Computed values

Formula & Space group & Case & Method & Remark & Result & experiment \\
\hline
Ni$_3$Si$_5$Sb & P3m1 & - & SevenNet-0 (machine-learned potential) & - & bulk modulus B$_0$ 110 GPa & - \\
TaAg$_3$ & Pm$\bar{3}$m & lattice parameters set to TaRu$_3$ values & PBEsol & - & average nearest-neighbor distance 2.726 Å; average Ag-site bond length (12 nearest neighbors) 2.726 Å & - \\
Cs3Mg2NiF9 & P63/mmc & - & PBE+U & - & atomic volume 15.9 Å3/atom & - \\
Hf$_3$ZrN$_2$ & Imma & - & PBE & - & ΔH$_f$ -1.21 eV/atom & - \\
InGaScAs3 & I4mm & - & PBE & - & density ρ 5.593 g/cm³; average nearest-neighbor distance 2.679 Å; lattice parameter a 3.785 Å; unit cell dimension c 18.83 Å; average As-site bond length (5 nearest neighbors) 2.736 Å & - \\
WMoO$_6$ & Cmm2 & +1% [010] uniaxial strain & PBE & - & energy difference ΔE with respect to the unstrained lattice 0.503 meV/atom; axial stress under uniaxial loading (tensile positive) 1.176 GPa & - \\
Be$_2$ZnH$_6$ & C222 & - & PBEsol & - & calculated electronic band gap 4.91 eV & - \\
AgInBi$_2$ & P$\bar{6}$m2 & - & r2SCAN & - & density ρ 9.263 g/cm³; average nearest-neighbor distance 2.994 Å; lattice parameter a 4.613 Å; unit cell dimension c 12.46 Å; average Bi-site bond length (6 nearest neighbors) 3.094 Å & - \\
Al$_3$GaP$_4$ & Cm & +1.2% [010] uniaxial strain & PBEsol & - & atomic volume 20.5 Å3/atom & - \\
wurtzite InP & - & (0001) plane strained biaxially by -1% & Vashishta (force field) & - & atomic volume 25.5 Å3/atom & unstrained InP (F-43m): volume 25.27 Å³/atom (diffraction) \\
InGaO3 & R3c & +3% biaxial strain in the (0001) plane & PBEsol & - & lowest zone-center optical phonon frequency (negative if imaginary) 127.4 cm-1; relative permittivity ε$_r$ (electronic contribution, averaged over directions) 5.145; long-wavelength index of refraction (isotropic average) 2.268 & - \\
Mg$_3$ZnO$_4$ & Pm$\bar{3}$m & shear strain of +2.25% between the [001] and [110] directions & PBE & doubtful & orientationally averaged effective hole mass (harmonic average) 0.817 mₑ & - \\